ReTiS3Se in P3m1; r²SCAN; total magnetic moment per atom: 0.13 μB/atom
NiCo in R-3m; r²SCAN; total magnetic moment per atom: 1.26 μB/atom [observed: NiCo (alloy, Fm-3m): saturation moment per atom 1.235 μB (magnetic induction)]